Calculated properties

| compound | symmetry | case | measured | theory | remark | result |
|---|---|---|---|---|---|---|
| tin zirconium sulfide SnZrS₄ | - | nanosheet | - | revPBE | - | ionisation energy 6.46 eV |
| Ag1 Br6 K2 Sb1 | Fm3̄m | in the unit cell of K₂AgSbCl₆ | - | HSE06@PBE | - | calculated bandgap 1.11 eV |
| C1 N5 Nb7 W1 | Amm2 | - | - | BLYP | - | density of electronic states g(E) within roughly 0.4 eV on either side of the Fermi level 0.426 states/eV per atom |
| MgSnO2 | Cm | - | - | PBE | doubtful | density of electronic states g(E) within roughly 0.4 eV on either side of the Fermi level 0.137 states/eV per atom |
| GeS | - | sheet, +1.2% uniaxial strain in its plane, at right angles to a shortest lattice vector | - | PBE | - | calculated bandgap 1.31 eV |
| ordered Zr₀.₄Ti₀.₆N | C2/m | +1.5% (001) biaxial strain | - | r2SCAN | - | density of electronic states g(E) within roughly 0.2 eV on either side of the Fermi level 0.421 states/eV per atom |
| Fe-Co-Ni compound Fe₂Co₅Ni | P4/mmm | uniaxial [001] strain of +1% | - | PBEsol | - | strain averaged over the two transverse directions -0.316 % |
| iridium cobalt nickel silicide Ir₂CoNi₅Si₈ | Pm | +4.5% (001) biaxial strain | - | GFN1-xTB (tight binding) | doubtful: it relaxed to a cell whose proportions differ from the given one's by over 8% | volume per atom 14.7 A^3/atom |
| lanthanum iron aluminum oxide La₂FeAlO₆ | Fm3̄m | - | - | r2SCAN | - | volume per atom 11.4 A^3/atom |
| PbCuO2 | P4/mmm | - | - | PBE | - | Debye temperature Θ_D from the average sound velocity 320.2 K |
| Co-Ag-Ni compound CoAgNi | P3m1 | - | - | r2SCAN | doubtful | net magnetization 0.00 μB/atom |
| Rb2AgMn3F12 | R-3m | - | - | PBE+U | - | net magnetization 0.67 μB/atom |
| titanium molybdenum nitride TiMoN₂ | P6̄m2 | - | - | optB88-vdW | - | volume per atom 9.8 A^3/atom |
| ReNBr | P-6m2 | - | - | rVV10 | - | volume per atom 14.9 A^3/atom |
| Al2 B1 N5 Sc2 | R3m | - | - | PET-MAD-S 1.6 (machine-learned potential) | without LO-TO splitting | highest phonon wavenumber at q = 0 (without LO–TO splitting) 1101 1/cm |
| strontium zirconium tin oxide Sr₂ZrSnO₆ | P4/mbm | - | - | r2SCAN | - | crystallographic density D_x 5.858 g/cm3; average distance from each atom to its closest neighbor 2.175 Å; a-axis lattice constant 5.747 Å; cell length c 8.260 Å |
| cubic TlCrF₃ | - | - | - | PBEsol | - | crystallographic density D_x 7.214 g/cm3; average distance from each atom to its closest neighbor 2.254 Å; a-axis lattice constant 4.163 Å; average Tl-site bond length (12 nearest neighbors) 2.944 Å |
| manganese sulfide MnS | Fm3̄m | - | - | HSEsol | not the ground state | calculated bandgap 0.00 eV |
| Ga3Al2P4As | R3m | - | - | HSE06 | - | calculated bandgap 1.98 eV |
| L11 PtCu | R-3m | at 12 GPa | - | PBEsol | - | calculated bandgap 0.00 eV |
| Hg2 S6 Te1 Zn5 | R3m | +2% (0001) biaxial strain | - | Stillinger-Weber (force field) | - | E_strain 9.263 meV per atom; mean in-plane normal stress in the tension-positive convention 3.203 GPa |
| Li1 P1 Se2 | Cc | +2.4% (100) biaxial strain | - | SCAN | - | calculated bandgap 1.26 eV |
| ordered Zr₀.₅Ti₀.₅N | R3̄m | in the unit cell of ZrMoN₂ | - | LDA | - | density of electronic states g(E) within roughly 0.2 eV on either side of the Fermi level 0.419 states/eV per atom; average band velocity magnitude at E_F 6.315 10⁵ m/s |
| lanthanum bismuth iron oxide LaBiFe₂O₆ | R3 | +1.6% (0001) biaxial strain | - | PET-OMat-S (machine-learned potential) | - | E_strain 6.217 meV per atom; mean in-plane normal stress in the tension-positive convention 4.839 GPa |
| wurtzite GaP | - | - | GaP (F-43m): volume = 20.24 Å³/atom (diffraction) | GFN1-xTB (tight binding) | - | volume per atom 22.5 A^3/atom |
| ordered Sn₀.₁Ge₀.₉ | Imm2 | - | - | r2SCAN | - | a-axis lattice constant 4.076 Å; lattice parameter b 20.39 Å; cell length c 5.766 Å; crystallographic density D_x 5.353 g/cm3; average distance from each atom to its closest neighbor 2.473 Å |
| cadmium tin mercury sulfide CdSnHg₂S₄ | Pmmm | - | - | PET-MAD-S 1.6 (machine-learned potential) | - | G_VRH 23.20 GPa; Young's modulus (Voigt–Reuss–Hill average) 62.48 GPa; VRH Poisson's ratio 0.346; aggregate compressional wave velocity V_P 3.677 km/s; speed of sound (shear waves, polycrystal) 1.782 km/s; Debye temperature Θ_D from the average sound velocity 214.1 K |
| strontium cadmium bismuth fluoride SrCdBiF | P4/nmm | - | - | SevenNet-l3i5 (machine-learned potential) | doubtful: it relaxed to a cell whose proportions differ from the given one's by over 8% | G_VRH 5.75 GPa; Young's modulus (Voigt–Reuss–Hill average) 16.54 GPa; elastic constant C11 79.95 GPa; elastic constant C12 35.43 GPa; elastic constant C13 33.90 GPa; elastic constant C33 51.23 GPa |
| Ba2 O6 Se1 Sr1 | Fm3̄m | - | - | PET-MAD-S 1.6 (machine-learned potential) | - | volume per atom 14.7 A^3/atom |
| Ni-Cu compound NiCu₇ | Fm3̄m | +2% (001) biaxial strain | - | PET-OMat-S (machine-learned potential) | - | E_strain 3.379 meV per atom; mean in-plane normal stress in the tension-positive convention 2.159 GPa |
| zinc-blende CdTe | F-43m | - | volume = 34.01 Å³/atom (diffraction) | PET-OMAD-S (machine-learned potential) | - | volume per atom 34.3 A^3/atom |
| tungsten molybdenum silicide W₂MoSi₆ | C222 | -1% (010) biaxial strain | - | PET-OMAD-S (machine-learned potential) | - | lowest optical phonon frequency at Γ (imaginary shown as negative) 147.7 1/cm |